[r2SCAN+rVV10] spinel CdSe4Y2: bulk modulus K = 60 GPa
[r2SCAN+U] O4VW (Pbcn): maximum on-site magnetic moment = 1.55 Bohr magnetons, magnetization = 0.55 T, Fermi-level spin polarization magnitude = 100 %, FM stabilisation energy against the most favourable competing order = 8 meV per magnetic atom
[DFT-r2SCAN] MoPdZr2 (P4/mmm): net spin moment = 0.00 Bohr magnetons per atom
[DFT-HSE06] Hf6PtC4 (C2/m): net spin moment = 0.00 Bohr magnetons per atom
[DFT-r2SCAN] NbMo2C2 (R-3m): formation energy = -0.28 eV/atom
[AMSET without the carriers' screening of phonons (r2SCAN's bands fitted to HSE06's, with spin-orbit coupling)] Ag2AlInO4 (P-3m1): hole mobility at 600 K (AMSET) = 3 cm²/Vs, maximum p-type power factor at 600 K from AMSET = 16.9 μW/(cm K²), p-type Seebeck coefficient S (10¹⁹ cm⁻³, 600 K, AMSET) = 609 uV/K, figure of merit zT at 600 K and optimal hole doping, using an assumed value of κl = 0.76, μh (AMSET, 600 K, second-best axis) = 4 cm²/Vs, intrinsic hole–polar-phonon scattering rate at 600 K = 206.3 per ps
[DFT-r2SCAN] Pd4Th (Imma): crystallographic density Dx = 12.25 g/cm³, energy above the lowest-energy combination of other phases = -10 meV atom⁻¹, atomization energy per atom = 5.28 eV/atom, density of states at the Fermi level = 0.23 per eV per atom
[HSE06, of the electrons alone, at long wavelengths] MgO6Ta2 (Pbcn): birefringence δ = 0.144, refractive index (RI) = 1.992 [observed: MgO6Ta2 (P42/mnm): refractive index = 2.18 (along c, direct focusing in a polarizing microscope)]
[r2SCAN, for the best-conducting or the mean polarisation] HoIrSi3 (I4mm) (remark: above a zero of ε1 at 0.69 eV that is too damped to count): Epl of the lowest plasmon mode (best-conducting or average polarization) = 18.98 eV
[DFT-r2SCAN] ClF2N3Sr6 (P-3m1): crystallographic density Dx = 4.40 g/cm³, energy above the lowest-energy combination of other phases = 3 meV atom⁻¹, atomization energy per atom = 4.29 eV/atom
[DFT-r2SCAN] Na2O4SnZn (Pc): net spin moment = 0.00 Bohr magnetons per atom
[DFT-r2SCAN] body-centered tetragonal Sn (I4/mmm): theoretical E_gap = 0.00 eV [observed: Sn (α): band gap = 0.0 eV (0 K, direct)]
[DFT-r2SCAN] Rh2SiTi (I4/mmm): bulk modulus K = 237 GPa
[DFT-r2SCAN] HgTl6 (R-3): volume = 29.5 Å³/atom
[anisotropic Eliashberg theory in r2SCAN] Pr2Ni2In (P4/mbm): anisotropic Eliashberg Tc (r2SCAN) = 1.0 K
[DFT-r2SCAN] ScSnTi (I4/mmm): crystallographic density Dx = 5.38 g/cm³, energy above the lowest-energy combination of other phases = 17 meV atom⁻¹, atomization energy per atom = 4.56 eV/atom, density of states at the Fermi level = 0.60 per eV per atom
[derived from AMSET without the carriers' screening of phonons (r2SCAN's bands fitted to HSE06's, with spin-orbit coupling), and from the phonons' Boltzmann equation (r2SCAN)] chalcopyrite As2MgSi (I-42d): dimensionless figure of merit at 600 K, optimised over electron concentration, with the phonon thermal conductivity scaled from 300 K = 0.1
[DFT-r2SCAN] Cu2GeSeTe2 (Cmc2_1): formation energy = -0.15 eV/atom
[r2SCAN+rVV10] AuGeAs (C2): volume = 21.3 Å³/atom
[Boltzmann equation in r2SCAN] MgMnO6Ti2 (R3): Wigner coherence term as a fraction of the total lattice thermal conductivity at 300 K (r2SCAN, Boltzmann transport) = 6.14 %, r2SCAN Boltzmann-equation mean phonon linewidth relative to frequency at 300 K = 2.22 %
[r2SCAN, with independent particles] Pd7Se4 (P2_12_12): extinction coefficient k of the film at 365 nm = 2.02, film refractive index at 365 nm = 2.24
[Boltzmann equation in r2SCAN] Ag2BeSiTe4 (I-42m), temperature: 300: directionally averaged lattice thermal conductivity κL at 300 K from the r2SCAN phonon BTE = 1.92 W/(m K), smallest eigenvalue of the κL tensor at 300 K (r2SCAN-BTE) = 1.43 W/(m K), ratio of largest to smallest principal lattice thermal conductivity at 300 K from the phonon Boltzmann equation at the r²SCAN level = 1.52, r2SCAN Boltzmann-equation mean phonon linewidth relative to frequency at 300 K = 3.21 %, Wigner coherence term as a fraction of the total lattice thermal conductivity at 300 K (r2SCAN, Boltzmann transport) = 5.75 %
[r2SCAN+rVV10] In3Sc7 (Immm): volume = 22.9 Å³/atom
[DFT-r2SCAN] W2AlB2 (P4/mbm), (100) surface: E_surf = 2.75 J/m2